With HSE06, we obtain for MgZnSe2 (#166) (+1% isotropic strain within the (0001) plane) a theoretical smallest direct gap of 1.537 eV. With LDA, we obtain for Al3BN2P2 (#115) a theoretical smallest direct gap of 0.338 eV. Calculations on Sr4Ti3O10 (I4/mmm) (+1.6% biaxial strain in the (110) plane) with AM05 yield a theoretical smallest direct gap of 2.052 eV. Calculations on LuScV2O8 (#82) with HSE06 yield a theoretical smallest direct gap of 4.206 eV, a shear modulus (Hill average) of 62.08 GPa, a Young's modulus (Hill average) of 165.6 GPa, an elastic constant C11 of 291.1 GPa, an elastic constant C12 of 136.4 GPa and an elastic constant C13 of 108.6 GPa. With PBE0, we obtain for BeInAlTeSe3 (#1) (under an applied pressure of 1.5 GPa) a theoretical smallest direct gap of 2.863 eV. With r2SCAN0, we obtain for Ga5P2As3 (#44) a theoretical smallest direct gap of 2.698 eV. Experiment gives GaAs0.6P0.4 (alloy, F-43m) a band gap of 1.91 eV (300 K). Calculations on beta-Mg2P2O7 (C2/m) with HISS yield a theoretical smallest direct gap of 9.030 eV. With HSE06, we obtain for RbHO (Cmc21) a theoretical smallest direct gap of 5.324 eV. Calculations on Ag2InGaSe4 (#82) (using the Ag2InGaS4 cell parameters) with RS-DDH+SOC yield a theoretical smallest direct gap of 1.313 eV. Measurements on unstrained AgGa0.5In0.5Se2 (alloy, I-42d) find a band gap of 1.4 eV (optical transmission edge). With SCAN0, we obtain for Mg3ZnO4 (#12) (+1.6% isotropic strain within the (010) plane) a theoretical smallest direct gap of 6.528 eV. With HSE06, we obtain for LiGaO2 (#141) a theoretical smallest direct gap of 5.561 eV. When LiGaO2 (Pna21) is measured, the band gap is 5.6 eV (powder, optical band gap). Calculations on LiLa2AuO2Te2 (P-4m2) with r2SCAN0 yield a theoretical smallest direct gap of 3.099 eV. Calculations on AgAlS2 (#156) (+1.5% isotropic strain within the (11-20) plane) with DD-RSH-CAM yield a theoretical smallest direct gap of 2.995 eV. Experiment gives unstrained AgAlS2 (I-42d) a band gap of 3.13 eV (single crystal, room-temperature gap). Calculations on BTe (P-3m1) with PBEsol0 yield a theoretical smallest direct gap of 3.913 eV. Calculations on Cu2CrS4 (#121) (under an applied pressure of 4 GPa) with rev-vdW-DF2+U yield a theoretical smallest direct gap of 0.769 eV. With B1WC, we obtain for Al2PSb (#160) (under an applied pressure of 1 GPa) a theoretical smallest direct gap of 1.402 eV. Calculations on MgGa2SnN4 (#121) with HSE06 yield a theoretical smallest direct gap of 2.437 eV, a hole mass (harmonic mean over directions) of 0.433 m_e, a shear modulus (Hill average) of 86.11 GPa, a Young's modulus (Hill average) of 220.2 GPa, an elastic constant C11 of 225.1 GPa and an elastic constant C12 of 133.3 GPa. Calculations on AgMg2GaS4 (#121) (using the AgCd2GaS4 cell parameters) with HSE06 yield a theoretical smallest direct gap of 3.133 eV. With HSE06, we obtain for PtAs2 (#205) a theoretical smallest direct gap of 1.531 eV. With HISS, we obtain for CuHg2AlTe4 (#8) a theoretical smallest direct gap of 1.138 eV and a hole mass (harmonic mean over directions) of 0.239 m_e. Calculations on AlP (P42/mnm) (-3% biaxial strain in the (100) plane) with GW (G0W0@PBE) yield a theoretical smallest direct gap of 2.970 eV. As measured, unstrained AlP (F-43m) has a smallest direct gap of 3.62 eV (experimental value from Madelung's handbook). Calculations on SnSi7 (#115) (+0.5% isotropic strain within the (001) plane) with HSE06 yield a theoretical smallest direct gap of 0.917 eV. With AM05, we obtain for GaGeO3 (#162) (under uniaxial strain of -2.4% in the [11-20] direction) a theoretical smallest direct gap of 2.568 eV. With optB88-vdW, we obtain for AlPGeS (#156) a theoretical smallest direct gap of 1.410 eV.